Simulation summary

Crystal  Space group  Case  experiment  Method  Remark  Result
Na2CdSTe  P3m1  Zn substituting for Cd, 1 in 9  -  r²SCAN  -  cell parameter a 4.578 angstrom; c-axis length 7.197 angstrom; average distance from the dopant site to its nearest neighbor 2.311 angstrom; relative change in volume per atom -0.899 %
rhombohedral Cu₄GaP₁₀  R3m  Co substitutional on Cu (CoCu) (6-fold site), sublattice concentration 1/8  -  r²SCAN  -  cell parameter a 7.077 angstrom; c-axis length 17.55 angstrom; ⟨d⟩ from the doped site to its 6 NNs 2.591 angstrom; relative change in volume per atom 0.471 %
orthorhombic BiSeO₃Cl  P2₁2₁2₁  -  a = 6.353, b = 7.978, c = 8.651 Å (single crystal, 295 K, single-crystal X-ray diffraction, on the paper's own axes)  HSE06  -  cell parameter a 6.729 angstrom; b lattice parameter 8.027 angstrom; c-axis length 8.669 angstrom
rhombohedral Zn₃Al₂Se₆  R3  S substitutional on Se (SSe) (site 1 of 4), sublattice concentration 1/24  -  r²SCAN  -  cell parameter a 6.855 angstrom; c-axis length 19.27 angstrom; ⟨d⟩ from the doped site to its 4 NNs 2.374 angstrom; relative change in volume per atom -0.758 %
tetragonal CoNi₅  P4/mmm  -  -  PBEsol  -  cell parameter a 2.444 angstrom; c-axis length 10.43 angstrom; ρ 9.391 g/cc; average distance from each atom to its closest neighbor 2.444 angstrom; smallest interatomic separation 2.444 angstrom
tetragonal YV₂Pd₉  P4/mmm  Au substitutional on Pd (Au_Pd) (site 2 of 4), sublattice concentration 1/18  -  r²SCAN  -  cell parameter a 3.951 angstrom; c-axis length 11.94 angstrom; ⟨d⟩ from the doped site to its 12 NNs 2.797 angstrom; relative change in volume per atom 0.779 %
WTe2  -  sheet  -  HSE06  -  cell parameter a 3.519 angstrom; vertical height h between the lowest and highest atoms 3.591 angstrom
orthorhombic Rb₂PdO₂  Immm  -  -  HSE06  -  cell parameter a 3.174 angstrom; b lattice parameter 6.231 angstrom; c-axis length 9.099 angstrom
monoclinic NbW₅Mo₂  C2/m  -  -  r²SCAN  -  cell parameter a 5.502 angstrom; b lattice parameter 18.00 angstrom; c-axis length 2.750 angstrom
hexagonal WMo₂VTe₈  P6̄m2  Nb substitutional on W (Nb_W), sublattice concentration 1/4  -  r2SCAN+rVV10  -  cell parameter a 3.565 angstrom; c-axis length 28.18 angstrom; ⟨d⟩ from the doped site to its 6 NNs 2.778 angstrom; relative change in volume per atom 0.299 %
rhombohedral GeAs₂Te₄  R3̄m  Na substitutional on Ge (NaGe), sublattice concentration 1/4  -  rVV10  -  cell parameter a 4.210 angstrom; c-axis length 39.89 angstrom; ⟨d⟩ from the doped site to its 6 NNs 3.079 angstrom; relative change in volume per atom -0.217 %
tetragonal Au₂AgIn₂Sn  P4̄m2  Bi substitutional on Sn (BiSn), sublattice concentration 1/4  -  r²SCAN  -  cell parameter a 4.672 angstrom; c-axis length 6.432 angstrom; ⟨d⟩ from the doped site to its 10 NNs 3.131 angstrom; relative change in volume per atom 1.027 %
6H-zinc monosulfide  -  Ge substitutional on S (GeS) (site 1 of 3), sublattice concentration 1/24  -  r²SCAN  -  cell parameter a 3.803 angstrom; c-axis length 18.89 angstrom; ⟨d⟩ from the doped site to its 4 NNs 2.445 angstrom; relative change in volume per atom 0.777 %
tetragonal Hf₄N₅  I4/m  B substitutional on N (BN) (4-fold site), sublattice concentration 1/20  -  r²SCAN  -  cell parameter a 7.223 angstrom; c-axis length 4.404 angstrom; ⟨d⟩ from the doped site to its 4 NNs 2.276 angstrom; relative change in volume per atom 1.688 %
DyS  Fm-3m  -  a = 5.489 Å (NaCl type, 298 K)  PBEsol  not the ground state  cell parameter a 5.505 angstrom; ρ 7.747 g/cc; average distance from each atom to its closest neighbor 2.752 angstrom; smallest interatomic separation 2.752 angstrom
RuCuPt3Al2  I4mm  -  -  r²SCAN  -  cell parameter a 2.776 angstrom; c-axis length 26.05 angstrom; ρ 13.30 g/cc; average distance from each atom to its closest neighbor 2.631 angstrom; average nearest-neighbor distance around Cu (CN = 12) 2.709 angstrom; average nearest-neighbor distance around Pt (CN = 12) 2.709 angstrom
BSe (boron monoselenide)  -  sheet  -  r²SCAN  -  cell parameter a 3.262 angstrom; vertical height h between the lowest and highest atoms 3.521 angstrom
HfPt6Ag  P4/mmm  -  -  r²SCAN  -  cell parameter a 3.987 angstrom; c-axis length 7.981 angstrom
Ba5La3S8  R-3m  Cs substituting for Ba (site 2 of 3), 1 in 10  -  r²SCAN  -  cell parameter a 8.733 angstrom; c-axis length 21.88 angstrom; ⟨d⟩ from the doped site to its 6 NNs 3.253 angstrom; relative change in volume per atom 1.534 %
hexagonal MgPdGa  P6̄m2  -  -  r²SCAN  -  cell parameter a 4.360 angstrom; c-axis length 2.982 angstrom
HfPdCuIn  F-43m  -  -  r²SCAN  -  cell parameter a 6.454 angstrom; ρ 11.45 g/cc; average distance from each atom to its closest neighbor 2.795 angstrom; average nearest-neighbor distance around Hf (CN = 8) 2.795 angstrom
tetragonal FeCo₂Pt₅Ni₂  P4/mmm  -  -  r²SCAN  -  cell parameter a 2.699 angstrom; c-axis length 18.35 angstrom
orthorhombic Sr₂IrGe  Amm2  -  -  r²SCAN  -  cell parameter a 4.353 angstrom; b lattice parameter 4.781 angstrom; c-axis length 10.82 angstrom; ρ 6.490 g/cc; average distance from each atom to its closest neighbor 2.791 angstrom; smallest interatomic separation 2.411 angstrom
rhombohedral Nb₂V₂C₃  R3m  B substitutional on C (B_C) (site 1 of 3), sublattice concentration 1/12  -  r²SCAN  -  cell parameter a 3.077 angstrom; c-axis length 28.78 angstrom; ⟨d⟩ from the doped site to its 6 NNs 2.193 angstrom; relative change in volume per atom 0.665 %